r2SCAN meta-GGA gives As at the Se position (As_Se) (next to 3 Be and 1 Zn) in Be₂HgZnSe₄ in Cm (4.17% As doping) a calculated widest gap near the Fermi level of 1.510 eV and a calculated gap between filled and empty levels of 0.000 eV.
DD-r²SCANH gives AgTl₂CrCl₆ in C2/m a calculated widest gap near the Fermi level of 3.264 eV, a calculated gap between filled and empty levels of 3.264 eV and a largest spin moment on one atom of 2.887 μB.
HSE06 hybrid DFT gives a neutral Cd vacancy (V_Cd) (site 1 of 3) in Cd₃Zn₃STe₅ in P1 (calculated in a cell of 24 atoms) a calculated widest gap near the Fermi level of 1.434 eV and a calculated gap between filled and empty levels of 0.000 eV.
DFT (PBEsol) gives Ca at the Zn position (Ca_Zn) in ZnSeO₃ in Pnma (1 out of 8) a calculated widest gap near the Fermi level of 3.517 eV and a calculated gap between filled and empty levels of 3.517 eV.
DFT (PBEsol) gives Ge at the In position (Ge_In) (site 2 of 2) in In₂GaAl₃P₆ in Pm (1 out of 4) a calculated widest gap near the Fermi level of 0.633 eV and a calculated gap between filled and empty levels of 0.000 eV.
WC gives Cu₃NbS₃Se in R3m a calculated widest gap near the Fermi level of 1.596 eV and a calculated gap between filled and empty levels of 1.596 eV.
HSE06+D3(BJ) gives a neutral Te vacancy (V_Te) (site 3 of 3) in In₅Ga₃Te₃Se₅ in P1 (calculated in a cell of 32 atoms) a calculated widest gap near the Fermi level of 0.764 eV and a calculated gap between filled and empty levels of 0.764 eV.
GW (G0W0@r²SCAN) predicts that P at the As position (P_As) in Sr₅As₃H in P6₃/mcm (1 out of 12) has a calculated widest gap near the Fermi level of 1.564 eV and a calculated gap between filled and empty levels of 1.564 eV.
PBE0 predicts that Se at the Te position (Se_Te) (site 3 of 3) in MgZn₂Te₃ in Cc (1 out of 18) has a calculated widest gap near the Fermi level of 3.080 eV and a calculated gap between filled and empty levels of 3.080 eV.
DD-r²SCANH gives wurtz-stannite Ag₂CdSiS₄ a calculated widest gap near the Fermi level of 2.640 eV and a calculated gap between filled and empty levels of 2.640 eV. In experiments on it, the band gap is 2.56 eV (powder, diffuse reflectance).
PBEsol0 gives Se at the O position (Se_O) in LiNbO3-type LiTaO₃ (1 out of 24) a calculated widest gap near the Fermi level of 3.723 eV and a calculated gap between filled and empty levels of 3.723 eV. When undoped LiTaO3 (R3c) is measured, the optical gap is 4.64 eV (single crystal, optical absorption).
r²SCAN+D3(BJ)-ATM predicts that Zn2SiO5 in Cm has a calculated widest gap near the Fermi level of 2.966 eV and a calculated gap between filled and empty levels of 2.966 eV.